B5N2P2Sb [R3m] by N12 (remark: doubtful: it relaxed to a cell whose proportions differ from the given one's by over 8%) => computed band gap 0.00 eV
Ba2CdS3 [Immm] by GLLB-SC => computed band gap 3.38 eV
tetragonal SrZrAu2 [P4/mmm] by PBEsol => computed band gap 0.00 eV
B20 RuGe [P213], +1% uniaxial strain along [110] by WC (remark: doubtful: the gap is so narrow that the bands may be crossed or inverted) => computed band gap 0.08 eV; vs observed: unstrained RuGe (B20 cubic, P213): band gap = 0.15 eV (ceramic, electrical resistivity)
ZrTe [Fm-3m] by LDA => computed band gap 0.00 eV
hexagonal HfTe [P-6m2], at 8 GPa by HSE06 => computed band gap 0.00 eV
rhombohedral ordered Cd0.6Hg0.4S [R3m] by MS0 => computed band gap 0.47 eV
trigonal La2Ag2SiGa [P3m1] by HSE03 => computed band gap 0.00 eV
Sn3SSe5 [P3m1] by DSH => computed band gap 1.56 eV; vs observed: Sn3SSe5 (alloy, P-3m1): optical gap = 1.41 eV (300 K, piezoreflectance)
rhombohedral ordered GaP0.2As0.8 [R3m] by HISS => computed band gap 1.96 eV; vs observed: GaP0.2As0.8 (alloy, F-43m): band gap = 1.65 eV (300 K, direct, electroreflectance)
orthorhombic WSO2 [Cmmm] by HSE06 => computed band gap 0.00 eV
orthorhombic GaAl3N3P [Amm2], at 6 GPa by HSE06 => computed band gap 0.37 eV